ordered W<sub>0.5</sub>Mo<sub>0.5</sub>S<sub>2</sub> [P-3m1, no. 164], -1% (0001) biaxial strain by GFN1-xTB (tight binding) -> computed band gap 0.93 eV [experimental value: unstrained W0.5Mo0.5S2 (alloy, P63/mmc): band gap 1.4 eV (photoluminescence at ambient conditions)]
Ge2ZrHfO6 [Pmm2] by HSEsol -> computed band gap 2.25 eV
β-Si3N4 [P63/m] by LDA (VWN) -> computed band gap 4.15 eV [experimental value: Si3N4 (amorphous): band gap 5.0 eV (stoichiometric)]
Lu<sub>2</sub>CNIBr, freestanding sheet by PBEsol -> computed band gap 0.00 eV
Nb2O5 [Pmm2], -1.6% biaxial strain in the (010) plane by PBE -> computed band gap 1.24 eV [experimental value: unstrained Nb2O5 (phase not stated): band gap 3.48 eV]
sodium lanthanum titanium oxide (NaLaTi<sub>2</sub>O<sub>6</sub>) [P4/mmm, no. 123] by r²SCAN -> computed band gap 2.40 eV
CuSr<sub>2</sub>TeO<sub>6</sub> [Fm-3m, no. 225] by r2SCAN+rVV10 -> computed band gap 0.00 eV
CsSrAl7Ge [P4mm] by rSCAN -> computed band gap 0.00 eV
ordered Sn<sub>0.5</sub>Ge<sub>0.5</sub>O<sub>2</sub> [Cmmm, no. 65] by HSE03 -> computed band gap 2.15 eV
In<sub>6</sub>PAs<sub>5</sub> [Cm, no. 8], -1.5% (100) biaxial strain by r²SCAN -> computed band gap 0.24 eV
WMoSeTe3 [P3m1] by PBE0@PBE -> computed band gap 1.68 eV
AlB<sub>3</sub>N<sub>3</sub>As [Pmm2, no. 25] by HSE06 -> computed band gap 1.78 eV